formula & symmetry & system & observed & theory & remark & result \\
\hline
MgBePtO$_{4}$ & Pnma, orthorhombic & (100) facet & - & DFT (r2SCAN) & - & γ$_{surf}$ 1.39 J m⁻² \\
Ti$_{2}$FePd & Fm-3m, cubic & (331) facet & - & DFT (r2SCAN) & - & vacuum work function 3.94 eV \\
Er2RhSi2B & Fddd & neutral Er vacancy, Er-rich & - & r²SCAN+rVV10 & - & defect formation enthalpy ΔH$_{f}$ 4.47 eV \\
RuRh$_{3}$ & Pm-3m, cubic & - & - & DFT (r2SCAN) & - & incompressibility 298 GPa \\
BiAsO$_{3}$ & P2$_{1}$/c, monoclinic & - & - & DFT (r2SCAN) & - & incompressibility 29 GPa \\
Li$_{3}$Zn$_{4}$AsS$_{8}$ & P-4, tetragonal & - & - & hybrid DFT (HSE06) & - & computed direct band gap 2.08 eV \\
Dy$_{4}$Mg$_{7}$Ge$_{6}$ & C2/m, monoclinic & - & - & DFT (r2SCAN) & 4f moments left out & magnetization M 0.00 μB/atom \\
MgGaS$_{2}$Cl & P-3m1, trigonal & - & - & DFT (r2SCAN) & - & mass per unit volume 2.93 g/cc; E$_{hull}$ (compound itself excluded from the hull) 10 meV per atom; cohesive energy per atom 3.75 eV per atom \\
SrPdO3 & Cmcm & - & - & r²SCAN+rVV10 & - & incompressibility 158 GPa \\
CaLaAgHgO$_{4}$ & P2/m, monoclinic & - & - & DFT (r2SCAN) & - & E$_{f}$ -2.14 eV per atom \\
GdRu$_{2}$Si & Cmcm, orthorhombic & - & - & DFT (r2SCAN) & - & mass per unit volume 8.94 g/cc; E$_{hull}$ (compound itself excluded from the hull) 40 meV per atom; cohesive energy per atom 5.96 eV per atom; D(E$_{F}$) 0.48 per eV per atom \\
Ru4SeS7 & Pm & - & - & DFT (r2SCAN) & - & magnetization M 0.00 μB/atom \\
TbNiRhAs$_{2}$ & P4/nmm, tetragonal & (112) facet, spin polarization neglected & - & DFT (r2SCAN) & - & vacuum work function 4.20 eV \\
Ba$_{3}$CaMgSi$_{2}$N$_{6}$ & P-1, triclinic & - & - & hybrid DFT (HSE06) & - & computed direct band gap 2.96 eV; computed band gap including spin-orbit coupling 2.82 eV \\
Na$_{3}$VO$_{4}$ & Pmn2$_{1}$, orthorhombic & - & - & derived from HSE06, and from the study of self-trapping (r²SCAN, with the carrier's self-interaction removed), with any spin-orbit correction & - & computed energy gap, corrected for any spin-orbit coupling, minus the depth of the self-trapped electron state below the CBM 3.77 eV \\
Ag$_{3}$NbS$_{4}$ & P-43m, cubic & (310) facet & - & r²SCAN+rVV10 & may be polar & γ$_{surf}$ 0.59 J m⁻² \\
NiSi$_{5}$P$_{4}$ & I-4, tetragonal & - & - & r²SCAN+rVV10 & - & cell volume per atom 17.7 Å3/atom \\
GeSe & Pnnm, orthorhombic & - & GeSe (Pnma): formation enthalpy = -50.3 kJ/mol (298.15 K) & r²SCAN+D4 & - & E$_{f}$ -0.23 eV per atom \\
LaMg2TaN4 & I-42m & - & - & PBEsol ΔSCF, scaled to measurement & - & estimated lowest 4f→5d absorption energy of Ce³⁺ 2.80 eV \\
Sr$_{3}$SnSe$_{4}$ & Cmmm, orthorhombic & As$_{\mathrm{Se}}$ defect & - & the study of a defect (r²SCAN+rVV10, against HSE06's band edges, with one trapped carrier's self-interaction removed) & - & defect formation energy for a midgap Fermi level, minimized over the allowed atomic chemical potentials 0.75 eV \\
monoclinic LaBiOS$_{2}$ & - & - & - & the RPA on parting layers (on PBEsol's orbitals, with r²SCAN+D4's spacing and relaxation) & - & exfoliation energy in the random phase approximation 32.3 meV/Å² \\
Ni$_{3}$RhAs$_{4}$Se$_{4}$ & P1, triclinic & (100) facet, slab: large & - & the study of adsorption in BEEF-vdW (on RPBE's structures) & - & BEEF-vdW ensemble uncertainty in the H adsorption energy 0.13 eV; BEEF-vdW ensemble uncertainty in the S adsorption energy 0.21 eV; σ$_{BEEF}$-vdW(ΔE$_{ads}$(H) − ΔE$_{ads}$(S)) 0.19 eV \\
InAl$_{2}$BO$_{6}$ & Pnma, orthorhombic & - & - & hybrid DFT (HSE06) & - & computed bandgap 5.34 eV \\
Ni$_{2}$Si & P-3m1, trigonal & (10-11) facet, spin polarization neglected & - & DFT (r2SCAN) & perhaps lowered by a distortion & γ$_{surf}$ 1.75 J m⁻² \\
T2-MgAl2C2 & P-3m1 & B on C's site & - & r²SCAN+rVV10, against HSE06's band edges & - & donor ionization energy ΔE$_{D}$ from the conduction band edge 2.15 eV; E$_{A}$ − E$_{V}$ of the dopant 0.65 eV; ionization energy of the deepest defect level, measured from the nearer band edge 0.65 eV \\
Si2As2H7 & P-1 & - & - & DFT (r2SCAN) & - & mass per unit volume 1.97 g/cc; E$_{hull}$ (compound itself excluded from the hull) 69 meV per atom; cohesive energy per atom 2.83 eV per atom \\
Zn3Ga2GeSe4S4 & P-4 & - & - & r²SCAN+rVV10 & - & E$_{f}$ -0.72 eV per atom \\
ScAl2Ge2 & P-3m1 & (01-12) surface, slab: large & - & DFT (r2SCAN) & - & ΔE_H* (r2SCAN) -0.40 eV; ΔE_N* (r2SCAN) -0.71 eV; hydrogen adsorption energy minus nitrogen adsorption energy with the r2SCAN meta-GGA functional 0.31 eV \\
Ag$_{23}$InBAs$_{7}$S$_{32}$ & Cm, monoclinic & - & - & hybrid DFT (HSE06) & - & E$_{f}$ -0.19 eV per atom \\
RbInHfO$_{4}$ & Pm, monoclinic & - & - & G₀W₀@r²SCAN (with r²SCAN's spin-orbit coupling added) & - & computed direct bandgap E$_{g}$,dir (G0W0 with SOC) 5.34 eV; computed G₀W₀+SOC gap difference E$_{g}$(direct) − E$_{g}$(fundamental) 0.12 eV \\
Na3Sr24Ca46P47 & P31m & - & - & LAK & - & computed band gap including spin-orbit coupling 1.91 eV \\
Nd$_{2}$Ni$_{2}$In & Immm, orthorhombic & (001) facet, spin polarization neglected & - & DFT (r2SCAN) & - & γ$_{surf}$ 1.09 J m⁻² \\